{"formula": "hexagonal SrCdOTe", "sg": "No. 186", "xc": "DFT-r2SCAN", "computed band-gap energy [eV]": 1.70}
{"formula": "NiCu4", "sg": "I4/m", "case": "+2.4% biaxial strain in the (001) plane, other dimensions held", "xc": "EAM (force field)", "lowest optical-branch frequency at the BZ center (negative for an imaginary mode) [cm^-1]": 142.1}
{"formula": "Ti6MoWCo4", "sg": "I4/mmm", "xc": "DFT-HSE06", "volume per atom [Å3/atom]": 13.8}
{"formula": "TiSn3Te7S", "sg": "Pm", "xc": "rVV10", "remark": "doubtful: the cell and its end members may not have kept one structure", "mixing energy relative to TiSn3S8 and TiSn3Te8 in the P2/m structure [meV atom⁻¹]": -19.31}
{"formula": "Hf3S3SeTe2", "sg": "P31m", "xc": "r2SCAN+D3(BJ)", "formation energy per atom [eV per atom]": -1.52}
{"formula": "rhombohedral Mo4Pt", "sg": "No. 166", "xc": "DFT-PBEsol", "volume per atom [Å3/atom]": 15.3}
{"formula": "Ga3AsBi2", "sg": "P3m1", "case": "on the lattice of Ga3AsSb2", "xc": "optPBE-vdW", "average DOS within approximately ±0.2 eV of the Fermi level [states/eV per atom]": 0.116}
{"formula": "monoclinic YP5", "sg": "No. 11", "xc": "DFT-HSE06", "volume per atom [Å3/atom]": 20.2}
{"formula": "orthorhombic SnCl3Br", "sg": "No. 31", "case": "at a pressure of 3 GPa", "xc": "revM11", "computed band-gap energy [eV]": 9.25}
{"formula": "monoclinic Mg2Cd2ZnS5", "sg": "No. 8", "xc": "PBE0+SOC", "volume per atom [Å3/atom]": 23.1}
{"formula": "GaAlS2Se", "sg": "Cm", "case": "+1% biaxial strain in the (100) plane, other dimensions held", "xc": "r2SCAN+D3(BJ)-ATM", "mean high-frequency relative permittivity": 5.219, "directionally averaged long-wavelength refractive index": 2.285}
{"formula": "B2 RuAl", "sg": "Pm-3m", "case": "-3.6% uniaxial strain along [001], other dimensions held", "measured": "unstrained RuAl (Pm-3m): band gap 0 eV (metallic, no gap)", "xc": "DFT (LDA)", "computed band-gap energy [eV]": 0.00}